How well do first-principles methods describe C12H8O2S (P21)?

Volume. Calculations give 10.39 Å³/atom with r2SCAN+rVV10. Experiment gives 11.09 Å³/atom (123 K, diffraction).